{"compound": "rhombohedral SnCSi6", "space_group": "R3m", "method": "GFN1-xTB (tight binding)", "volume [Å³/atom]": 19.8}
{"compound": "orthorhombic WNbS3Te", "space_group": "Pmm2", "system": "+0.8% axial strain in the [001] direction", "method": "PBE+D3(BJ)", "volume [Å³/atom]": 19.7}
{"compound": "tetragonal NbCrF6", "space_group": "I4/mmm", "system": "ε_biax = +3% in the (001) plane", "method": "DFT (PBE)", "volume [Å³/atom]": 18.5, "experiment": "unstrained NbCrF6 (I4/mmm): volume 16.22 Å³/atom (293 K, diffraction)"}
{"compound": "RuO4", "space_group": "C2/c", "system": "at 2 GPa", "method": "DFT-LDA", "volume [Å³/atom]": 12.1}
{"compound": "PbGe9", "space_group": "Imm2", "method": "PET-OMAD-S (machine-learned potential)", "volume [Å³/atom]": 24.4}
{"compound": "tetragonal TiHfO4", "space_group": "I-4m2", "system": "pressurized to 6 GPa", "method": "revPBE", "volume [Å³/atom]": 12.7}
{"compound": "TiPdSi2", "space_group": "Pmc21", "method": "DFT (PBEsol)", "volume [Å³/atom]": 14.5}
{"compound": "hexagonal Gd2O3", "system": "-3% axial strain in the [11-20] direction", "method": "DFT (PBEsol)", "volume [Å³/atom]": 13.9, "experiment": "unstrained Gd2O3 (Ia-3): volume 15.70 Å³/atom (diffraction)"}